Formula, Symmetry, System, lab value, Functional, Remark, V/N [A^3/atom]
tetragonal SnP, -, -, -, PBE+D3(BJ), -, 22.2
Th2P2SeS, P2_1/m, at p = 3 GPa, -, r2SCAN, -, 21.9
TaNbW2O8, Cmm2, +1% biaxial strain in the (010) plane, -, PBEsol, "doubtful: the cells may differ in a second way, such as a distortion that only some of them made, so their differences needn't come from the stated change", 11.5
In5P4As, I-4m2, "(001) biaxial strain, ε = -0.75%", -, PET-MAD-S 1.6+D3(BJ) (machine-learned potential), -, 25.7
YF3, Pm-3m, -, YF3 (Pnma): volume 11.96 Å³/atom (diffraction), PBEsol, -, 20.3
Sn2Si6C7Ge, P3m1, "(0001) biaxial strain, ε = +1.6%", -, PBE, -, 13.3
ScAl3O6, R3, -, -, PBEsol, -, 9.3
Hf3ZrO8, P-4m2, -, -, r²SCAN+SOC, -, 11.1
TiMoC, P3m1, -, -, MACE-MPA-0 (machine-learned potential), -, 12.3
PdN6H12O4, C2/m, -, -, r²SCAN+rVV10, -, 8.6
Co2Pd, I4/mmm, -, -, PBE, -, 12.5
HfSi2O6, C222, -2.4% biaxial strain in the (100) plane, -, WC, -, 16.5